Crystal	Symmetry	System	Functional	Remark	Result	expt.
Al2In2NP3	Cm	-	r2SCAN	-	lattice constant a 6.674 Å; lattice constant b 3.857 Å; lattice constant c 12.70 Å; density 3.968 g/cm³; mean distance to the nearest neighbour 2.305 Å; mean distance from In to its nearest neighbour 2.237 Å	-
Ga5Fe2Ba	C2/m	-	PBEsol	-	lattice constant a 11.10 Å; lattice constant b 6.946 Å; lattice constant c 4.043 Å; density 6.834 g/cm³; mean distance to the nearest neighbour 2.502 Å; mean distance from Fe to its 7 nearest neighbours 2.433 Å	-
double perovskite RuNiLa2O6	-	Sb_Ni defect, 1 out of 4	r2SCAN	-	lattice constant a 5.561 Å; lattice constant b 5.668 Å; lattice constant c 9.701 Å; mean distance from the doped site to its 6 nearest neighbours 1.983 Å; change in volume per atom 1.480 %	-
CrMo7	R-3m	W_Cr defect, 1 out of 4	r2SCAN	-	lattice constant a 8.842 Å; lattice constant c 10.84 Å; mean distance from the doped site to its 8 nearest neighbours 2.715 Å; change in volume per atom 0.870 %	-
Zn2Au2La	I4/mmm	Mg_Zn defect, 1 out of 10	r2SCAN	-	lattice constant a 4.154 Å; lattice constant c 12.19 Å; mean distance from the doped site to its 8 nearest neighbours 2.813 Å; change in volume per atom 0.838 %	-
Al2GaSb3	Cc	-	r2SCAN	-	lattice constant a 7.550 Å; lattice constant b 13.08 Å; lattice constant c 7.541 Å	-
θ-CuAl2	-	Cd_Cu defect, 12.5% Cd doping	r2SCAN	-	lattice constant a 6.060 Å; lattice constant c 4.899 Å; mean distance from the doped site to its 10 nearest neighbours 2.678 Å; change in volume per atom 4.147 %	-
Sn4S3Se5	P3m1	P_Se defect (site 2 of 5), 1 out of 15	r2SCAN+D3(BJ)	-	lattice constant a 3.775 Å; lattice constant c 24.13 Å; mean distance from the doped site to its 3 nearest neighbours 2.575 Å; change in volume per atom -0.760 %	-
SrBaGe3	C2/c	Bi_Ge defect (site 2 of 3), 1 out of 18	r2SCAN	-	lattice constant a 4.892 Å; lattice constant b 28.78 Å; lattice constant c 4.200 Å; mean distance from the doped site to its 3 nearest neighbours 2.905 Å; change in volume per atom 3.154 %	-
Ba2SH2	P-3m1	Sb_S defect, 1 out of 6	HSE06	-	lattice constant a 4.564 Å; lattice constant c 7.348 Å; mean distance from the doped site to its 6 nearest neighbours 3.391 Å; change in volume per atom 3.207 %	-
BiCu2KCl6	P-1	-	r2SCAN	-	lattice constant a 6.907 Å; lattice constant b 6.907 Å; lattice constant c 8.034 Å	-
Al4AgPd3Y2	C222	-	r2SCAN	-	lattice constant a 5.906 Å; lattice constant b 5.923 Å; lattice constant c 10.70 Å	-
RhBaB	P4/nmm	Ag_Rh defect, 1 out of 8	r2SCAN	-	lattice constant a 3.891 Å; lattice constant c 9.897 Å; mean distance from the doped site to its 4 nearest neighbours 2.284 Å; change in volume per atom -0.455 %	-
Cd2RaAs2	P-3m1	Si_As defect, 16.7% Si doping	r2SCAN	-	lattice constant a 4.568 Å; lattice constant c 7.968 Å; mean distance from the doped site to its 4 nearest neighbours 2.688 Å; change in volume per atom -0.152 %	-
Pt2HfS6	R-3	Zr_Hf defect, 1 out of 4	r2SCAN+D3(BJ)	-	lattice constant a 6.060 Å; lattice constant c 17.29 Å; mean distance from the doped site to its 6 nearest neighbours 2.566 Å; change in volume per atom 0.054 %	-
CoFeMn2	I4/mmm	Re_Mn defect, 1 out of 16	PBEsol	doubtful	lattice constant a 3.485 Å; lattice constant c 6.934 Å; mean distance from the doped site to its 12 nearest neighbours 2.492 Å; change in volume per atom 3.031 %	-
GaPd6Zr	P4/mmm	-	r2SCAN	-	lattice constant a 3.968 Å; lattice constant c 7.796 Å	-
CdAg2SiS2Se2	Fmm2	-	r2SCAN	-	lattice constant a 7.942 Å; lattice constant b 8.171 Å; lattice constant c 11.80 Å	-
Cu6TiGeSe8	I-4m2	-	PBEsol	-	lattice constant a 7.776 Å; lattice constant c 11.00 Å	-
beta-In2S3	-	Ga_In defect (site 1 of 3), 1 out of 16	r2SCAN	-	lattice constant a 7.656 Å; lattice constant c 32.53 Å; mean distance from the doped site to its 6 nearest neighbours 2.510 Å; change in volume per atom -0.909 %	-
PtIn2	I4/mcm	-	r2SCAN	-	lattice constant a 6.642 Å; lattice constant c 5.562 Å; density 11.50 g/cm³; mean distance to the nearest neighbour 2.831 Å; shortest distance between two atoms 2.781 Å	PtIn2 (damiaoite, Fm-3m): density 10.94 g/cm³ (given as specific gravity)
full-Heusler AlMn2Ti	-	-	PBEsol	-	lattice constant a 5.878 Å; density 6.041 g/cm³; mean distance to the nearest neighbour 2.545 Å; mean distance from Ti to its 8 nearest neighbours 2.545 Å	-
spinel ZnGa2O4	Fd-3m	Se substituting for Zn, 25% Se	HSE06	-	lattice constant a 8.434 Å; mean distance from the doped site to its 4 nearest neighbours 2.181 Å; change in volume per atom 3.554 %	-
Cu2U2As3O	P4/nmm	-	PBEsol	-	lattice constant a 3.854 Å; lattice constant c 17.63 Å	a = 3.911, c = 17.916 Å
Ni3RuTi4	P4/mmm	Co_Ru defect, 1 out of 4	r2SCAN	-	lattice constant a 4.258 Å; lattice constant c 5.971 Å; mean distance from the doped site to its 8 nearest neighbours 2.548 Å; change in volume per atom -0.777 %	-
CdI2-type NiO2	-	-	r2SCAN+D3(BJ)	-	lattice constant a 2.780 Å; lattice constant c 4.356 Å	-
Zr2CuNaF11	P-1	-	r2SCAN	-	lattice constant a 5.432 Å; lattice constant b 5.780 Å; lattice constant c 7.650 Å	-
AlB7P6As2	P3m1	-	r2SCAN	-	lattice constant a 3.262 Å; lattice constant c 22.47 Å	-
GeBi4Te7	P-3m1	-	rVV10	-	lattice constant a 4.461 Å; lattice constant c 24.14 Å	a = 4.352, c = 23.925 Å (hexagonal)
Nb4MgO10	P1	Zr_Nb defect (site 4 of 4), 1 out of 8	r2SCAN	-	lattice constant a 5.034 Å; lattice constant b 5.648 Å; lattice constant c 6.936 Å; mean distance from the doped site to its 6 nearest neighbours 2.106 Å; change in volume per atom 1.131 %	-
tetradymite-type Bi2Te2Se	R-3m	-	r2SCAN+rVV10	-	lattice constant a 4.303 Å; lattice constant c 30.85 Å	a = 4.28, c = 29.86 Å (tetradymite type, hexagonal axes)
Hf3Zr9O4	R32	S substituting for O (next to 3 Hf and 3 Zr), 1 in 8	r2SCAN	-	lattice constant a 5.663 Å; lattice constant c 31.51 Å; mean distance from the doped site to its 6 nearest neighbours 2.448 Å; change in volume per atom 2.619 %	-